Calculated properties

Task: estimate the DFT (PBEsol) result for Co4Ni2Pd3 (#71).
Answer: magnetic moment 1.0 μ_B/atom

Task: estimate the DFT (r2SCAN) result for TlLi2BiCl6 (R-3).
Answer: electron band mass 0.86 m₀

Task: estimate the DFT (PBEsol) result for ordered In2CS0.5Se0.5 (#82).
Answer: Debye temperature from elastic constants 301.2 K

Q: What does DFT (PBEsol) give for Ta2TiMoSi4 (#25) (uniaxial [010] strain of -1%)?
A: The density of states within about 0.2 eV of the Fermi energy is 0.423 states/eV per atom, the E_strain is 0.867 meV/atom and the axial stress under uniaxial loading (tensile positive) is -1.978 GPa.

Task: estimate the DFT (r2SCAN) result for NiCu6Zn (#123).
Answer: atomic volume 12 Å³/atom

Task: estimate the DFT (PBEsol) result for RuCuAl4 (#123) ((001) plane strained biaxially by +2.25%).
Answer: density of states within about 0.2 eV of the Fermi energy 0.444 states/eV per atom and direction-averaged in-plane stress σ_ip (positive for tension) 3.689 GPa

Task: estimate the SevenNet-l3i5 (machine-learned potential) result for Hf5Os4Co (#123) ((001) plane strained biaxially by -1.5%).
Answer: E_strain 4.354 meV/atom and direction-averaged in-plane stress σ_ip (positive for tension) -2.762 GPa

Task: estimate the PBEsol+SOC result for ZnBi2 (#191).
Answer: atomic volume 28 Å³/atom

Q: What does rev-vdW-DF2 give for YNiPb (P63/mmc)?
A: The density of states within about 0.2 eV of the Fermi energy is 0.564 states/eV per atom.

Q: What does mBEEF give for MoMnGe (#189)?
A: The density of states within about 0.2 eV of the Fermi energy is 0.888 states/eV per atom, the DOS spin polarization near E_F is -13.85 % and the maximum atom-resolved spin moment is 3.243 Bohr magnetons.

Q: What does DFT (r2SCAN) give for Sr3Mg2Ag2Bi4 (#164) ((0001) plane strained biaxially by -2.4%)?
A: The E_strain is 13.35 meV/atom and the direction-averaged in-plane stress σ_ip (positive for tension) is -2.943 GPa.

Task: estimate the hybrid DFT (HSE06) result for BaAl2O4 (P6322) (+1.2% uniaxial strain along [0001]).
Answer: electron band mass 0.44 m₀

Task: estimate the DFT (PBEsol) result for CaPbSn4 (#71).
Answer: density of states within about 0.2 eV of the Fermi energy 0.503 states/eV per atom

Task: estimate the SevenNet-l3i5 (machine-learned potential) result for ZrTa3 (Fm-3m) (on the lattice of TiTa3).
Answer: elastic stiffness c11 209.8 GPa, elastic stiffness c12 185.7 GPa and elastic stiffness c44 -5.58 GPa

Q: What does HSE06+D3 give for C2HgN2Se2 (#12)?
A: The density is 4.216 g/cm³, the mean nearest-neighbor separation is 1.540 Å, the a is 11.28 Å, the unit cell dimension b is 4.189 Å, the c is 6.890 Å and the conventional unit cell angle β is 96.52 deg.

Task: estimate the v2-sregTM result for cadmium metatantalate (CdTa2O6) (#12) (remark: doubtful).
Answer: electron band mass 0.96 m₀

Q: What does DFT (PBEsol) give for Cu2MnGeSe4 (#121)?
A: The atomic volume is 22 Å³/atom.

Task: estimate the DFT (PBEsol) result for CoAgCu3 (R3m) (-3% biaxial strain in the (0001) plane) (remark: doubtful: two programs disagree under PBEsol).
Answer: E_strain 26.14 meV/atom

Task: estimate the r2SCAN+D3(BJ) result for C10H12Sb2O4 (#2).
Answer: E_form -0.2 eV per atom

Task: estimate the OFR2 result for HfSc2Pt2Ag3 (Amm2) (at 10 GPa).
Answer: density of states within about 0.2 eV of the Fermi energy 0.530 states/eV per atom

Q: What does LC-ωPBE give for scheelite-type CaMoO4 (I41/a)?
A: The calculated energy band gap is 10.6 eV.
Experiment gives it a band gap of 4.5 eV (tetragonal scheelite, single crystal, optical absorption).

Task: estimate the SevenNet-l3i5 (machine-learned potential) result for MnCoSi (#8) (remark: not the ground state).
Answer: atomic volume 11 Å³/atom
When MnCoSi (Pnma) is measured, the volume is 12.34 Å³/atom (diffraction).

Task: estimate the r2SCAN+D3(BJ) result for HfZr2S3Se3 (#146).
Answer: E_onset (α = 10 μm⁻¹) 1.837 eV, reflectivity at 589 nm 44.08 %, n at 589 nm 4.400, extinction coefficient at 589 nm 1.521, n at 193 nm 2.010 and extinction coefficient at 193 nm 2.110

Task: estimate the DFT (r2SCAN) result for LaCdIn2Al4 (#123) (uniaxial [110] strain of +1.5%).
Answer: avg. transverse strain ε_T -0.527 %

Task: estimate the hybrid DFT (HSE06) result for TiPt2Al5 (#139) (uniaxial ε_[100] = +2.4%, ε_⊥ = 0).
Answer: calculated energy band gap 0.0 eV

Task: estimate the DFT (r2SCAN) result for Sc5AsS4 (#71).
Answer: atomic volume 18 Å³/atom

Q: What does hybrid DFT (HSE06) give for Ca2GeAs2 (#36)?
A: The atomic volume is 24 Å³/atom.

Task: estimate the AM05+SOC result for PdB2SiO6 (#148).
Answer: density of states within about 0.2 eV of the Fermi energy 0.975 states/eV per atom

Task: estimate the hybrid DFT (HSE06) result for Mo2IrCu2Pt3 (#25).
Answer: calculated energy band gap 0.0 eV

Task: estimate the DFT (PBEsol) result for scandium(III) selenide (Sc2Se3) (#70) (uniaxial [001] strain of +1.5%).
Answer: hole conductivity effective mass (directional harmonic mean) 0.308 m₀, E_strain 1.335 meV/atom and axial stress under uniaxial loading (tensile positive) 1.327 GPa

Task: estimate the PET-OMat-S (machine-learned potential) result for TaRu2Al2Ge (#139).
Answer: atomic volume 15 Å³/atom

Q: What does DFT (PBEsol) give for Sn3ZnN2 (#194)?
A: The density of states within about 0.4 eV of the Fermi energy is 0.272 states/eV per atom.